Calculated properties

Compound & Symmetry & Case & measured & Functional & Remark & Result \\
\hline
Fe₆SiN₂ & P3̄1m, trigonal & at 15 GPa & - & DFT (PBEsol) & - & lattice parameter a 4.844 Å; cell length c 4.321 Å; ρ 7.397 g/cm³; average distance from each atom to its closest neighbor 1.895 Å; mean Si-site bond distance (CN = 6) 2.209 Å \\
Ti₂TaPb₃O₉ & P3̄m1, trigonal & - & - & MACE-MPA-0 (machine-learned potential) & - & ΔH_f -2.4 eV/atom \\
AgLuO₂ & P6₃/mmc, hexagonal & applied [0001]–[11̄00] shear of +3.38% & - & DD-RSH-CAM & - & calculated energy band gap 4.3 eV \\
In3Te & Imm2 & - & - & r2SCAN+SOC & - & atomic volume 30 A^3/atom \\
PdFe2Te4 & C2/m & - & - & rMS-RPBEl & - & near-Fermi-level density of states (DOS, window half-width ≈ 0.2 eV) 0.556 states/eV per atom; spin polarisation near the Fermi level -19.17 %; maximum local spin moment 1.408 Bohr magnetons \\
C₃Si & Pmma, orthorhombic & +1.5% biaxial strain parallel to (001) & - & hybrid DFT (HSE06) & - & calculated lowest direct bandgap 1.702 eV; ΔE vs. the undeformed cell 7.050 meV atom⁻¹; average in-plane normal stress (+ tensile, − compressive) 9.426 GPa \\
Hf2CrMn & Fm-3m & - & - & DFT (LDA) & - & atomic volume 15 A^3/atom \\
CdSnSeTe & R3m, rhombohedral & constrained to the SnGeSeTe lattice & - & hybrid DFT (HSE06) & - & calculated energy band gap 0.0 eV \\
Mg2Hf2Sc & I4/mmm & - & - & DFT (r2SCAN) & - & bulk modulus K 68 GPa \\
Mg₄STe₃ & R3m, rhombohedral & - & - & DFT (PBEsol) & without LO-TO splitting & highest Γ-point phonon frequency 359 1/cm \\
SnGa₃Mg₄Sr₄ & Pm, monoclinic & - & - & DFT (r2SCAN) & - & ΔH_f -0.4 eV/atom \\
ErRbS₂ & R3̄m, rhombohedral & at 4 GPa & ErRbS2 (R-3m) at ambient pressure: volume 26.67 Å³/atom (293 K, diffraction) & SOGGA & - & atomic volume 24 A^3/atom \\
Ti₈SiC₃ & R3̄m, rhombohedral & - & - & DFT (LDA) & - & near-Fermi-level density of states (DOS, window half-width ≈ 0.4 eV) 0.731 states/eV per atom \\
ZnPb₆STe₆ & R3m, rhombohedral & - & - & DFT (r2SCAN) & - & atomic volume 32 A^3/atom \\
SnC & R3m, rhombohedral & - & - & hybrid DFT (HSE06) & - & calculated energy band gap 1.7 eV \\
Ti2CrGa2 & P4/mbm & - & - & DFT (r2SCAN) & - & net magnetic moment μ 0.4 μB per atom \\